Simulation summary

DFT (LDA) run on GeSeO (P3_1, no. 144) finished: direction-averaged hole mass mh (harmonic mean) = 0.908 m_0
DFT (r2SCAN) run on BaZn2As2 (P-3m1, no. 164), -1% biaxial strain parallel to (0001) finished: out-of-plane strain normal to (0001) = 0.532 %
r²SCAN+D3(BJ)+SOC run on La2Ir3CuZn4 (P-4m2, no. 115) (remark: doubtful) finished: DOS within ~0.2 eV of EF = 0.371 states/eV per atom
optB88-vdW run on Ti2SiSbTe2 (P-4m2, no. 115) finished: atomic volume = 21.1 Å^3/atom
hybrid DFT (HSE06) run on YbHg2P2 (P-3m1, no. 164) finished: calculated bandgap = 0.00 eV
DFT (r2SCAN) run on UCuSn (P6_3/mmc, no. 194), +2% biaxial strain parallel to (0001) finished: DOS within ~0.2 eV of EF = 0.847 states/eV per atom, DOS spin polarization near EF = 33.65 %, maximum local spin moment = 2.510 Bohr magnetons, strain energy = 8.086 meV/atom, average of the two in-plane principal stresses (tension taken as positive) = 3.327 GPa
G0W0+BSE run on AlTaO4 (Cmcm) finished: electron–hole binding energy of the lowest direct excitonic state = 0.848 eV, lowest optically allowed excitonic transition energy = 5.805 eV, n_BSE(589 nm) = 1.948
SG4 run on Heusler Ni2CuSn finished: atomic volume = 12.8 Å^3/atom; vs measured: volume 13.05 Å³/atom (diffraction)
HSE12s run on Pd3Ni3GeSi5 (P4mm, no. 99), -3.6% uniaxial deformation along [110], cell otherwise fixed finished: DOS within ~0.4 eV of EF = 0.222 states/eV per atom, strain energy = 17.58 meV/atom, longitudinal stress in uniaxial tension (+) or compression (−) = -12.66 GPa
DFT (LDA) run on La2Si2O7 (C2/m, no. 12) finished: calculated bandgap = 4.44 eV
SG4 run on NbPtCu4 (F-43m, no. 216), +3.6% biaxial strain parallel to (001) finished: atomic volume = 13.2 Å^3/atom
PET-OMAD-S (machine-learned potential) run on TiAl2 (Pmmn) finished: atomic volume = 16.2 Å^3/atom; vs measured: TiAl2 (Cmmm): volume 16.09 Å³/atom (diffraction)